Calculated properties

[PET-OMAD-S (machine-learned potential)] VScO₄ [P2/c], at 12 GPa: V/N = 9 A^3/atom [experimental value: VScO4 (I41/amd) at ambient pressure: volume 11.79 Å³/atom (296 K, diffraction)]
[HSE] Ga3AlBP5 [R3m], -0.75% uniaxial strain along [11-20]: V/N = 19 A^3/atom
[GGA-PBEsol] Cu₂GeTe₃ [Imm2], -2% biaxial strain in the (010) plane: V/N = 26 A^3/atom
[PET-OMat-S+D3(BJ) (machine-learned potential)] chalcopyrite MgGeAs₂: V/N = 25 A^3/atom
[r²SCAN] TiBaN₂ [P4/nmm]: V/N = 16 A^3/atom
[PBEsol+D3(BJ)] RbLi2OCl [P4/mmm]: V/N = 19 A^3/atom
[PET-OMAD-S (machine-learned potential)] Mg₃PCl₃ [Pm3̄m]: V/N = 20 A^3/atom
[r²SCAN] Al₂In₂P₃Sb [Cm]: V/N = 25 A^3/atom
[MACE-MPA-0 (machine-learned potential)] SnCdBaO₄ [Pmc2₁]: V/N = 16 A^3/atom
[HSE] ScHfSi [Ima2]: V/N = 19 A^3/atom
[GGA-PBEsol] V₂PtSi₂ [P4/mbm]: V/N = 13 A^3/atom
[SevenNet-0 (machine-learned potential)] AlIn₂GaN₄ [Cmmm]: V/N = 12 A^3/atom
[PET-OMAD-S (machine-learned potential)] Pb₄CGe₃ [Amm2]: V/N = 30 A^3/atom
[r²SCAN] HgCdSe₂ [R3m]: V/N = 29 A^3/atom
[r²SCAN] PdCuTi₆ [Pm3̄]: V/N = 16 A^3/atom
[PET-OMat-S (machine-learned potential)] Al₃Ru₂ [I4/mmm], -2% uniaxial strain along [100]: V/N = 14 A^3/atom
[PET-OMat-S (machine-learned potential)] PtB [C2/m]: V/N = 12 A^3/atom [experimental value: PtB (P63/mmc): volume 9.91 Å³/atom (diffraction)]
[rev-vdW-DF2] AlGa₃As₂Sb₂ [Pmm2], +0.8% biaxial strain in the (100) plane (remark: doubtful: the cell isn't fully relaxed): V/N = 27 A^3/atom
[HSE03] Bi₂O₂Te [I4/mmm]: V/N = 20 A^3/atom
[GGA-PBEsol] SrPd [R-3m]: V/N = 33 A^3/atom
[r²SCAN] TaGa [P21/m]: V/N = 16 A^3/atom
[r²SCAN] InZnSr₄ [P4/mmm], -1.2% uniaxial strain along [001]: V/N = 39 A^3/atom
[GFN1-xTB (tight binding)] cubic diamond (C): V/N = 6 A^3/atom [experimental value: volume 5.67 Å³/atom (313 K, diffraction)]
[r²SCAN] TaCu₃S₃Te [R3m]: V/N = 22 A^3/atom
[r²SCAN] GePbSi₂C₃Sn [Cm]: V/N = 16 A^3/atom
[HSE] WSe₂ [P4₂/mnm]: V/N = 21 A^3/atom [experimental value: WSe2 (P63/mmc): volume 20.26 Å³/atom (diffraction)]
[r2SCAN-L] AuCoSr₂N [P4/mmm]: V/N = 21 A^3/atom
[HSE06+D3(BJ)] HfZr2S2Se4 [P3m1], -0.75% biaxial strain in the (0001) plane: V/N = 23 A^3/atom
[vdW-DF3-opt2] Sc6Cu4AlIn [I4/mmm]: V/N = 18 A^3/atom
[HISS] CuSrSeF [P4/nmm], -2% uniaxial strain along [110]: V/N = 18 A^3/atom [experimental value: unstrained CuSrSeF (P4/nmm): volume 18.25 Å³/atom (diffraction)]
[r²SCAN] SnHfSr₂O₆ [C2/m]: V/N = 13 A^3/atom
[TPSS] Y₂SrP [R3̄m]: V/N = 33 A^3/atom